{"formula": "wz-Zn0.67Mg0.33O with Y and compensating vacancies on 12.5% and 6.25% of the cation lattice sites, respectively", "case": "stress-free, one quasi-random Zn23Mg16Y6O48 cell", "xc": "PBEsol", "remark": "not checked against measurements", "unit-cell dimension a [Å]": 3.344, "c lattice parameter [Å]": 5.008}
{"formula": "La-doped layered hexagonal AlN (16.7% of cation sites, layers held flat)", "case": "stress-free, one quasi-random Al40La8N48 cell", "xc": "r²SCAN+rVV10", "remark": "not checked against measurements", "unit-cell dimension a [Å]": 3.445, "c lattice parameter [Å]": 4.497}
{"formula": "rock salt AlN with Zn on 8.33% of the cation sites and Ti on 8.33% of the cation sites", "case": "stress-free, one quasi-random Al40Zn4Ti4N48 cell", "xc": "r2SCAN", "remark": "not checked against measurements", "unit-cell dimension a [Å]": 4.085}
{"formula": "Sc3MgRu2", "sg": "P4/mmm", "xc": "RPBE", "length of lattice vector a [Å]": 3.2787, "unit-cell parameter c [Å]": 10.9671}
{"formula": "perovskite SrTiO3 with 1 Ti replaced by Ga and 1 O by F in a supercell of 4 formula units", "case": "lowest arrangement found, stress-free, space group Pm, pseudocubic axes a ≤ b ≤ c", "xc": "r²SCAN+rVV10", "remark": "not checked against measurements", "length of lattice vector a [Å]": 3.872, "lattice parameter b [Å]": 3.888, "unit cell parameter c [Å]": 3.939, "volume per formula unit [Å³]": 59.29, "avg. ∠M–X–M (X = anion linking MX₆ octahedra) [degrees]": 171.2}
{"formula": "the 180° domain wall on (10-10) in wurtzite Al0.926Mg0.037Hf0.037N", "case": "the zigzag inversion boundary IDB*, one random arrangement of 216 sites", "xc": "r²SCAN+rVV10", "a_single-domain [Å]": 3.131, "lattice parameter c of a single domain [Å]": 4.993}
{"formula": "(Zn, O)-codoped zb-GaN (Zn on 4.17% of cation sites, O on 4.17% of anion sites)", "case": "stress-free, one quasi-random Ga46Zn2N46O2 cell", "xc": "PBEsol", "remark": "not checked against measurements", "unit-cell dimension a [Å]": 4.502}
{"formula": "rock salt AlN with Cr on 25% of the cation sites", "case": "stress-free, one quasi-random Al36Cr12N48 cell", "xc": "PBEsol", "remark": "not checked against measurements; an electronic state is unsure", "unit-cell dimension a [Å]": 4.072}
{"formula": "rs-AlN with 33.3 cation% Cr", "case": "stress-free, one quasi-random Al32Cr16N48 cell", "xc": "r²SCAN+rVV10", "remark": "not checked against measurements; an electronic state is unsure", "unit-cell dimension a [Å]": 4.085}
{"formula": "rock-salt phase of GaN containing 6.25 at.% Mg (cation basis) with a compensating N-site vacancy fraction of 2.08%", "case": "stress-free, one quasi-random Ga45Mg3N47 cell", "xc": "PBEsol", "remark": "not checked against measurements", "unit-cell dimension a [Å]": 4.233}
{"formula": "Sc-doped anatase TiO2 with 4 Sc substituting for Ti and 2 oxygen vacancies per 8 formula units", "case": "lowest arrangement found, stress-free, space group C2/m, the ideal anatase cell's axes a ≤ b", "xc": "PBEsol", "remark": "not checked against measurements; the anatase cell is partly reconstructed", "length of lattice vector a [Å]": 3.552, "lattice parameter b [Å]": 3.939, "unit cell parameter c [Å]": 10.483, "volume per formula unit [Å³]": 35.61, "largest deviation of α, β or γ from 90° [degrees]": 13.4}
{"formula": "Cu2HfIn", "sg": "Fm-3m", "xc": "RPBE", "length of lattice vector a [Å]": 6.478, "observed": "a = 6.351 Å (single crystal, single-crystal X-ray diffraction)"}
{"formula": "Ruddlesden-Popper Ba2HfO4", "case": "(001) film at 0% biaxial strain, space group I4/mmm, the ideal Ruddlesden-Popper cell's axes a ≤ b", "xc": "PBEsol", "remark": "not checked against measurements", "length of lattice vector a [Å]": 4.149, "lattice parameter b [Å]": 4.149, "unit cell parameter c [Å]": 13.337, "volume per formula unit [Å³]": 114.79, "avg. ∠M–X–M (X = anion linking MX₆ octahedra) [degrees]": 180.0}
{"formula": "PtAg3", "sg": "Pm-3m", "xc": "PBEsol", "length of lattice vector a [Å]": 4.009}
{"formula": "TiO2 in the rutile structure with Ti partially replaced by In and Ta (1 and 1, respectively, in 8 formula units)", "case": "lowest arrangement found, stress-free, space group P1, the ideal rutile cell's axes a ≤ b", "xc": "r²SCAN+rVV10", "remark": "not checked against measurements; functionals give different space groups", "length of lattice vector a [Å]": 4.651, "lattice parameter b [Å]": 4.651, "unit cell parameter c [Å]": 3.008, "volume per formula unit [Å³]": 32.53, "largest deviation of α, β or γ from 90° [degrees]": 0.6}
{"formula": "wurtzite AlN with Zn on 16.7% of the cation sites and Si on 16.7% of the cation sites", "case": "(0001) film at 0% biaxial strain, one quasi-random Al32Zn8Si8N48 cell", "xc": "r2SCAN", "remark": "not checked against measurements", "unit-cell dimension a [Å]": 3.103, "c lattice parameter [Å]": 5.005}